formula & space group & method & remark & volume [Å³/atom] & experiment \\
\hline
Zr-Rh-In compound Zr$_2$Rh$_2$In & P4/mbm & r²SCAN+D3(BJ)-ATM+SOC & - & 18.5 & - \\
zirconium tin selenide (ZrSnSe$_4$) & P2/c & HSE06+D3 & - & 26.8 & - \\
gold tin antimonide (Au$_4$Sn$_3$Sb) & Pmm2 & MS0 & - & 21.4 & - \\
strontium ruthenium rhodium phosphide (SrRuRhP$_2$) & I$\bar{4}$m2 & PET-MAD-S 1.6 (machine-learned potential) & - & 18.8 & - \\
Ti$_6$C$_3$N$_2$ & C2/m & r2SCAN & - & 10.8 & - \\
Hf-Pd-Cu compound HfPd$_2$Cu & Pmmn & r2SCAN & - & 15.3 & - \\
LaScO3 & R3c & AM05 & - & 13.1 & LaScO3 (Pnma): volume = 13.31 Å³/atom (diffraction) \\
Cd$_3$Se$_2$Te & I$\bar{4}$m2 & Stillinger-Weber (force field) & - & 29.7 & - \\
ordered In$_{0.8}$Al$_{0.2}$P$_{0.2}$Sb$_{0.8}$ & Imm2 & HSE06 & - & 31.6 & - \\
palladium tin telluride (Pd$_5$SnTe$_2$) & I4/mmm & r²SCAN+D3(BJ)-ATM+SOC & - & 19.9 & - \\
CuAg$_3$Hg$_2$Sn$_2$S$_4$Se$_4$ & P1 & r2SCAN & - & 25.4 & - \\
La$_2$S$_3$ (lanthanum sulfide) & Fddd & PET-OMat-S+D3(BJ) (machine-learned potential) & - & 30.7 & La2S3 (Pnma): volume = 25.78 Å³/atom (diffraction) \\
manganese vanadium silicide (Mn$_2$VSi) & F$\bar{4}$3m & PBEsol & doubtful & 11.4 & - \\
La-Ni-Ga compound La$_2$Ni$_2$Ga & C2/c & PBEsol & - & 19.7 & - \\
Ta-W compound Ta$_8$W & I4/mmm & PBEsol & - & 17.4 & - \\
Zr$_4$NiPtGe$_2$Si$_2$ & Cm & HSE06 & - & 16.8 & - \\